With DFT-PBE, we obtain for NiVSi (#216) (+3.38% shear strain between [001] and [110]) a net spin moment of 0.28 μB per atom.
Calculations on CoNaGe₃O₈ (#7) with DFT-r2SCAN yield a net spin moment of 0.31 μB per atom.
Calculations on FeMn₃La₄Si₄ (#25) with DFT-PBEsol yield a net spin moment of 0.44 μB per atom.
With DFT-PBEsol, we obtain for CdMnTe2 (P4/mmm) (on the lattice of CdZnTe2) a net spin moment of 1.17 μB per atom.
With DFT-r2SCAN, we obtain for SbMnO3 (I4mm) a net spin moment of 0.00 μB per atom.
Calculations on Cd5MnSe2Te4 (Cm) with DFT-PBE yield a net spin moment of 0.42 μB per atom.
Calculations on Ni₄PtPd₂Fe (#99) (on the lattice of FeCo2PtNi4) with DFT-r2SCAN yield a net spin moment of 0.86 μB per atom.
With vdW-DF2, we obtain for GaMn₃ (#223) a net spin moment of 0.32 μB per atom. Measurements on GaMn3 (D022, I4/mmm) find a saturation moment per atom of 0.26 μB.
With DFT-PBE, we obtain for Co₂Ta (#139) (at 9 GPa) a net spin moment of 0.57 μB per atom.
With DFT (LDA), we obtain for SrMnSO2 (P4/mmm) (remark: not the ground state) a net spin moment of 0.60 μB per atom.
Calculations on CoCdO₃ (#123) (started as P4/mbm) with PW91 yield a net spin moment of 0.47 μB per atom.
Calculations on SnSrFeBiO6 (F-43m) with DFT-PBEsol (remark: not the ground state) yield a net spin moment of 0.29 μB per atom.
Calculations on a nanosheet of VOBrI (on the lattice of NbOBrI) with DFT-PBE yield a net spin moment of 0.25 μB per atom.
Calculations on BiTiLa₂O₆ (#146) (at 2 GPa) with DFT-HSE06 yield a net spin moment of 0.10 μB per atom.
With DFT-PBE, we obtain for L11 CuNi a net spin moment of 0.08 μB per atom.
Calculations on a nanosheet of MnCdCl₄ (+2.4% biaxial strain in its plane) with PW91 yield a net spin moment of 0.83 μB per atom.
With DFT-PBEsol, we obtain for Co₈Mo₂NbTa (#156) (+2% uniaxial strain along [1-100]) (remark: doubtful) a net spin moment of 0.17 μB per atom.
Calculations on Mg2TiMnO6 (P4/mmm) with DFT (LDA) (remark: not the ground state) yield a net spin moment of 0.30 μB per atom.
With DFT-r2SCAN, we obtain for Cs3CuNiO4 (Cmcm) a net spin moment of 0.00 μB per atom.
With DFT-PBE, we obtain for CaCu5-type Co₅La (-2% biaxial strain in the (0001) plane) a net spin moment of 1.13 μB per atom. Measurements on unstrained Co5La (CaCu5 type, P6/mmm) find a saturation moment per atom of 1.18 μB.
Calculations on SnMnAg₂ (#225) (on the lattice of Ni2MnSn) with WC yield a net spin moment of 0.91 μB per atom.
Calculations on SrGdCuO4 (I4mm) with DFT (LDA) yield a net spin moment of 1.00 μB per atom.
With rev-vdW-DF2, we obtain for CrSBr (chromium sulfide bromide) (#59) (+1.6% uniaxial strain along [001]) a net spin moment of 1.00 μB per atom. Experiment gives unstrained CrSBr (orthorhombic layered van der Waals, Pmmn) a saturation moment per atom of 0.9167 μB (single crystal, in a saturating field, magnetization).
Calculations on Na4Mn4PAs3 (P4mm) (-0.8% biaxial strain in the (100) plane) with DFT (LDA) yield a net spin moment of 0.00 μB per atom.